DFT-PBE run on L10 FePd [P4/mmm], spins alternating (110) planes finished: calculated VBM–CBM gap = 0.0 eV
GW (G0W0@PBE) run on zinc-blende InP [F-43m], -2% biaxial strain in the (001) plane finished: calculated VBM–CBM gap = 0.9 eV; vs lab value: unstrained InP (sphalerite, F-43m): band gap = 1.35 eV (at Γ)
GFN1-xTB (tight binding) run on AlB3As4 [Pmm2, No. 25], at 1 GPa finished: calculated VBM–CBM gap = 0.0 eV
DFT (LDA) run on Ge3SiO8 [Cmmm], +3% biaxial strain in the (001) plane finished: calculated VBM–CBM gap = 1.9 eV
DFT (LDA) run on orthorhombic germanium(II) sulfide [Pnma, No. 62] finished: calculated VBM–CBM gap = 1.0 eV; vs lab value: band gap = 1.65 eV (orthorhombic, direct)
DFT-HSE06 run on NiAs-type chromium monoselenide, +5.4% shear, axes [1-100] and [0001] (remark: not the ground state) finished: calculated VBM–CBM gap = 0.0 eV
GW (G0W0@PBE) run on Ga3AlN4 [P3m1, No. 156] finished: calculated VBM–CBM gap = 3.6 eV; vs lab value: Al0.25Ga0.75N (alloy): optical gap = 4.2 eV (film, nanostructure, 10 K, approximate absorption edge, waveguide layer in GaN quantum dot heterostructure, photoluminescence excitation)
DFT-r2SCAN run on ZrNb2N3 [P-3m1], on the lattice of TiNb2N3 finished: calculated VBM–CBM gap = 0.0 eV
r2SCANh run on InGaN2 [P3m1, No. 156] finished: calculated VBM–CBM gap = 1.3 eV; vs lab value: In0.5Ga0.5N (alloy, wurtzite, P63mc): band gap = 1.75 eV (film, 295 K, optical absorption)
PBE0 run on Na2FeO3 [Cmc21] (remark: doubtful: the step to a band edge, which was taken from another method's bands, may not hold here) finished: calculated VBM–CBM gap = 2.9 eV
DFT-PBEsol run on In2GeSiO7 [Cm], +2% biaxial strain in the (001) plane, other dimensions held finished: calculated VBM–CBM gap = 2.2 eV
rev-vdW-DF2 run on ZrSSe [P-6m2, No. 187], at the lattice parameters of MoSSe finished: calculated VBM–CBM gap = 0.0 eV; vs lab value: ZrSSe (P-3m1): band gap = 1.46 eV (single crystal, n-type, approximate)
DFT-r2SCAN run on calcium difluoride [P4_2/mnm, No. 136], (001)-plane biaxial strain: +3.6%, cell clamped out of plane finished: calculated VBM–CBM gap = 7.3 eV; vs lab value: unstrained CaF2 (Fm-3m): band gap = 11.8 eV
PBE0 run on gadolinium oxytelluride [I4/mmm, No. 139], at the lattice parameters of La2O2Te (remark: doubtful: the step to a band edge, which was taken from another method's bands, may not hold here) finished: calculated VBM–CBM gap = 2.9 eV
DFT-PBE run on TiOBr2 [P4/mmm] finished: calculated VBM–CBM gap = 0.6 eV
rSCAN run on tellurium [Pm-3m, No. 221], -2% (001) biaxial strain finished: calculated VBM–CBM gap = 0.0 eV; vs lab value: unstrained Te (trigonal): band gap = 0.33 eV (thermal gap)
DFT-HSE06 run on In2Ga3PAs4 [R3m, No. 160], at 6 GPa finished: calculated VBM–CBM gap = 1.3 eV
HSE06@PBE run on BiSb3Sn4O14 [R-3m] finished: calculated VBM–CBM gap = 3.1 eV
GLLB-SC run on rock salt strontium monoxide [Fm-3m, No. 225] finished: calculated VBM–CBM gap = 7.0 eV; vs lab value: band gap = 5.77 eV
HSE06@PBE run on plumbous bromide [P4_2/mnm, No. 136], (001)-plane biaxial strain: +1%, cell clamped out of plane finished: calculated VBM–CBM gap = 3.2 eV; vs lab value: unstrained PbBr2 (Pnma): band gap = 4.1 eV (8 K, two-photon excitation spectroscopy)
GW (G0W0@PBE) run on boron nitride [P-6m2, No. 187], at 8 GPa finished: calculated VBM–CBM gap = 5.8 eV; vs lab value: BN (P-6m2) at ambient pressure: optical gap = 6.04 eV (deep-UV cryogenic micro-photoluminescence of the exciton)
DFT-HSE06 run on FeTaO4 [Cmmm] (remark: not the ground state) finished: calculated VBM–CBM gap = 2.6 eV
DFT-PBEsol run on CsCu2Cl3 [Cmcm, No. 63], (001)-plane biaxial strain: +1.6%, cell clamped out of plane finished: calculated VBM–CBM gap = 1.9 eV; vs lab value: CsCu2Cl3 (Cmcm): optical gap = 4.33 eV (film, 90 K, optical absorption)
DFT-PBE run on Pd7Se2 [P21/c], -3.6% biaxial strain in the (010) plane, other dimensions held finished: calculated VBM–CBM gap = 0.0 eV
DFT-HSE06 run on Ge3HfO8 [P2/m] finished: calculated VBM–CBM gap = 3.4 eV
HSE06@PBE run on SnGe3Si2N8 [Pm, No. 6] finished: calculated VBM–CBM gap = 3.4 eV
PBE0@PBE run on In2GaAlN4 [Pm, No. 6], +3% (010) biaxial strain finished: calculated VBM–CBM gap = 2.0 eV
DFT-PBE run on MnP-type nickel monosilicide [Pnma, No. 62] finished: calculated VBM–CBM gap = 0.0 eV; vs lab value: band gap = 0 eV (a metal, no gap)
AM05 run on MoCo2B4 [Immm, No. 71] finished: calculated VBM–CBM gap = 0.0 eV
HSE06@PBE run on Si2GeO6 [C2, No. 5], [010] axis strained uniaxially by -0.5% finished: calculated VBM–CBM gap = 6.6 eV
HSEsol run on KLaHf2O6 [Fm-3m, No. 225], at the lattice parameters of KLaTi2O6 finished: calculated VBM–CBM gap = 4.9 eV
DFT-PBEsol run on BaSr2Cl6 [P-6], -3% biaxial strain in the (0001) plane finished: calculated VBM–CBM gap = 4.7 eV